PuGe in Pnma, #62 ((100)-plane biaxial strain: +1.5%, cell clamped out of plane) was studied in HSE12, where its theoretical electronic band gap equals 0.00 eV. Within HSE12, brannerite-type ZnV2O6 (uniaxially strained by +2% along [001]) is found to have a theoretical electronic band gap of 4.21 eV. In experiments on unstrained ZnV2O6 (C2/m), the band gap is 2.09 eV (powder, diffuse reflectance). NaCdInCl6 in P312, #149 was studied in HSE06 hybrid DFT, where its theoretical electronic band gap equals 4.87 eV. Within HSE06 hybrid DFT, Mg2Zn5O7 in Imm2, #44 (Imm2-ordered, unlike-pair fraction 29%) is found to have a theoretical electronic band gap of 2.81 eV. Within GGA-PBEsol, Pd2Pt2Cu in Cmcm, #63 is found to have a theoretical electronic band gap of 0.00 eV. Within HSE06 hybrid DFT, AuZnGa2 in Cmcm, #63 is found to have a theoretical electronic band gap of 0.00 eV. C2H4S2 in Pna21, #33 (applied [010]–[100] shear of +1.5%) was studied in DFT-LDA (remark: doubtful: the cell may not be fully relaxed), where its theoretical electronic band gap equals 1.88 eV. Within HSE06 hybrid DFT, Sr2HgGe in P4/mmm, #123 (P4/mmm-ordered, unlike-pair fraction 67%) is found to have a theoretical electronic band gap of 0.00 eV. Within evGW0@r2SCAN, Pb2SnCdTe4 in R-3m, #166 is found to have a theoretical electronic band gap of 0.37 eV. VRh7 in P-6m2, #187 (in the VCo7 lattice) was studied in optB86b-vdW, where its theoretical electronic band gap equals 0.00 eV. ScO2 in Fm-3m, #225 was studied in HSE06 hybrid DFT, where its theoretical electronic band gap equals 0.00 eV. Within MN12-SX, Fr2PdF6 in Fm-3m is found to have a theoretical electronic band gap of 5.39 eV. NiZnAs in P4/nmm was studied in revTPSS, where its theoretical electronic band gap equals 0.00 eV. Within HSE06 hybrid DFT, Nb6AlSn in Pm-3, #200 is found to have a theoretical electronic band gap of 0.00 eV. Al2NP in R3m, #160 ((10-10)-plane biaxial strain: +1.6%, cell clamped out of plane) was studied in rSCAN, where its theoretical electronic band gap equals 0.00 eV. Within rVV10, C12F8N4S2 in C2/m is found to have a theoretical electronic band gap of 0.42 eV. Within HSE06 hybrid DFT, ThCuNO in P4/nmm, #129 is found to have a theoretical electronic band gap of 1.26 eV. Cd3In in Pm-3m, #221 (under biaxial strain of +0.8% in the (001) plane) was studied in HSE06 hybrid DFT, where its theoretical electronic band gap equals 0.00 eV. Pb4H6Cl10Si4 in P-1, #2 (uniaxially strained by -2.4% along [100]) was studied in B3PW91, where its theoretical electronic band gap equals 3.32 eV. Within vdW-DF-cx, SnPb2Si13 in P-42m (-1.2% biaxial strain in the (001) plane) is found to have a theoretical electronic band gap of 0.00 eV. Within HSE06 hybrid DFT, GeH2 in Pnma, #62 is found to have a theoretical electronic band gap of 0.00 eV. TaHf2SSe5 in Cm, #8 was studied in r2SCAN+D3(BJ), where its theoretical electronic band gap equals 0.00 eV. FeS2I in C2/m, #12 (under biaxial strain of +3% in the (001) plane) was studied in GGA-PBEsol, where its theoretical electronic band gap equals 0.00 eV. Mn16SnGe in C2/m (+2.4% uniaxial strain along [010]) was studied in HSE06 hybrid DFT, where its theoretical electronic band gap equals 0.00 eV.